First-principles data

Ga3AlN2As2 (space group Fmm2) by HSE06 => cell volume per atom 16 Å3/atom
AuBiOTe (space group Cmme), 3 GPa by r²SCAN => cell volume per atom 21 Å3/atom
CuTiSn (space group P63mc) by LDA => cell volume per atom 16 Å3/atom
Mg5S3Se2 (space group Cm), -1.2% biaxial strain parallel to (001) by LDA => cell volume per atom 23 Å3/atom
4H-SiC (space group P6_3mc) by PET-OMat-S (machine-learned potential) => cell volume per atom 10 Å3/atom [lab value: SiC (27-layer polytype, R3m): volume 10.34 Å³/atom (diffraction)]
NaRhF6 (space group R-3) by r²SCAN (remark: doubtful: two programs disagree under PBEsol) => cell volume per atom 14 Å3/atom
Li4CdN2 (space group R-3m) by LDA => cell volume per atom 10 Å3/atom
Ca2ZnNi2 intermetallic (space group Immm), -0.8% biaxial strain parallel to (100) by SevenNet-l3i5 (machine-learned potential) => cell volume per atom 19 Å3/atom
TaNbMo4 intermetallic (space group P-3m1) by PET-OMat-S (machine-learned potential) => cell volume per atom 17 Å3/atom
Ni3PdCd8 intermetallic (space group Pm-3m) by r²SCAN => cell volume per atom 20 Å3/atom
NbWMo4 (space group Cmmm) by SevenNet-l3i5 (machine-learned potential) => cell volume per atom 16 Å3/atom
LaNi2Si2 (lanthanum nickel silicide) (space group I4/mmm) by HSE06 => cell volume per atom 16 Å3/atom
MgCu2GeTe4 (space group I-42m), 8 GPa by LDA => cell volume per atom 24 Å3/atom
Mg4S3Te (space group Cm) by PET-OMat-S (machine-learned potential) => cell volume per atom 26 Å3/atom
Ba2Sr2AsSe2I (space group P2/m) by rev-vdW-DF2 => cell volume per atom 36 Å3/atom
TaRuGe (space group P-6m2) by PET-MAD-S 1.6 (machine-learned potential) => cell volume per atom 15 Å3/atom
KTlGe (potassium thallium germanide) (space group P-6m2) by MACE-MPA-0 (machine-learned potential) => cell volume per atom 35 Å3/atom
InGaO3 (indium gallium oxide) (space group Cmc2_1) by PBEsol+D3(BJ) (remark: doubtful: it relaxed to a cell whose proportions differ from the given one's by over 8%) => cell volume per atom 12 Å3/atom [lab value: InGaO3 (P63/mmc): volume 11.42 Å³/atom (diffraction)]
RbInO2 (rubidium indium oxide) (space group R-3m), uniaxially strained by +3% along [0001] by LDA => cell volume per atom 15 Å3/atom
CsRb2Au3 (space group P4/mmm) by PBEsol => cell volume per atom 34 Å3/atom
In5As4Sb (space group R3m) by r²SCAN => cell volume per atom 30 Å3/atom
MgCdSe2 (magnesium cadmium selenide) (space group P-4m2), -1.5% biaxial strain parallel to (100) by PBEsol => cell volume per atom 27 Å3/atom
LiCaAs (space group P4/nmm) by SevenNet-l3i5 (machine-learned potential) (remark: doubtful: it relaxed to a cell whose proportions differ from the given one's by over 8%) => cell volume per atom 27 Å3/atom
VReAs (vanadium rhenium arsenide) (space group P4/nmm) by PET-MAD-S 1.6 (machine-learned potential) => cell volume per atom 15 Å3/atom
BeHgZn2S4 (space group I-42m) by B3LYP+SOC => cell volume per atom 20 Å3/atom
SiGe2 (space group Pnnm) by GAM => cell volume per atom 18 Å3/atom
ScAsO3 (space group R3m) by SevenNet-0+D3(BJ) (machine-learned potential) => cell volume per atom 15 Å3/atom
Cu2O (copper oxide) (space group Fd-3m) by r²SCAN => cell volume per atom 24 Å3/atom [lab value: Cu2O (Pn-3m): volume 12.97 Å³/atom (diffraction)]
Ta2Co3Cu intermetallic (space group R-3m) by HSEsol (remark: doubtful: the cells may be in different spin or electronic states, so their differences needn't come from the stated change) => cell volume per atom 12 Å3/atom
zinc-blende MgSe (space group F-43m), +3% biaxial strain parallel to (001) by PBEsol => cell volume per atom 26 Å3/atom
KLuO2 (potassium lutetium oxide) (space group R-3m) by r²SCAN => cell volume per atom 15 Å3/atom
ScMgPt2Al intermetallic (space group I-4m2) by HSE06 => cell volume per atom 18 Å3/atom